Formula & Space group & Case & Method & Remark & Result & measured \\
\hline
vanadium chromium boride (VCrB$_2$) & Cm & - & SevenNet-0 (machine-learned potential) & - & energy of formation -0.75 eV/atom & - \\
Ta-Al compound TaAl & Pm-3m & - & MS2 & - & energy of formation 0.10 eV/atom & TaAl (phase not stated): formation enthalpy = -0.416 eV/atom (298 K) \\
CdSn2HgSe4 & P2/m & on the lattice of MgSn2HgSe4 & DFT-PBEsol & - & density of states within about 0.2 eV of the Fermi level 0.274 states/eV per atom & - \\
Hg2 Pb2 S1 Te3 & P3m1 & - & DFT-HSE06 & - & calculated band gap 0.36 eV & - \\
Bi2 Se4 Sr3 Te2 & R-3m & - & r²SCAN+D3(BJ) & - & hole mass (harmonic mean over directions) 0.723 m_e; shear modulus (Hill average) 22.53 GPa; Young's modulus (Hill average) 55.80 GPa; elastic constant C11 77.38 GPa; elastic constant C12 20.16 GPa & - \\
strontium palladium bismuth antimonide (Sr$_4$Pd$_8$Bi$_3$Sb) & Fmm2 & (010)-plane biaxial strain: -1.5% & DFT-r2SCAN & - & lattice constant a 9.382 Å; lattice constant b 14.57 Å; lattice constant c 11.25 Å; density 8.427 g/cm³; mean distance to the nearest neighbour 2.812 Å; shortest distance from Sb to its first shell of neighbours 2.705 Å & - \\
pyrochlore Gd$_2$Sn$_2$O$_7$ & - & +3.6% shear, axes [110] and [001] & DFT-PBEsol & - & net moment 1.27 μB/atom & - \\
AgHF2 & P63/mmc & +2.4% biaxial strain in the (0001) plane, other dimensions held & DFT-r2SCAN & doubtful & hole mass (harmonic mean over directions) 5.758 m_e & - \\
body-centered cubic Sn & - & - & SCAN & - & volume 26.6 Å³/atom & Sn (I41/amd): volume = 27.06 Å³/atom (298 K, diffraction) \\
CGa4I6O & R3m & at 1 GPa & HSE06+D3 & - & calculated band gap 2.17 eV & - \\
Se1 Sn3 Te6 Zn4 & C2/m & - & PET-OMat-S (machine-learned potential) & without LO-TO splitting & top optical phonon 158 cm-1 & - \\
Zr2CoPtSi2 & C2/m & - & DFT-PBEsol & - & density of states within about 0.2 eV of the Fermi level 0.485 states/eV per atom; shear modulus (Hill average) 113.8 GPa; Young's modulus (Hill average) 285.8 GPa; Poisson's ratio (Hill average) 0.255; longitudinal speed of sound in a polycrystal 6.231 km/s; transverse speed of sound in a polycrystal 3.571 km/s & - \\
Mn-Pd compound MnPd$_4$ & P-1 & - & PET-OMat-S (machine-learned potential) & - & energy of formation -0.19 eV/atom & - \\
Fe4CoPd2Ni & I4/mmm & +2.4% biaxial strain in the (001) plane & DFT-PBEsol & - & volume 12.3 Å³/atom & - \\
Ta-Cu-Al compound TaCuAl & Imma & - & DFT-PBEsol & - & lowest optical phonon at the zone centre (negative if imaginary) 113.5 cm⁻¹ & - \\
Ba4N2S & Fd-3m & - & DFT-r2SCAN & - & hole mass (harmonic mean over directions) 3.944 m_e & - \\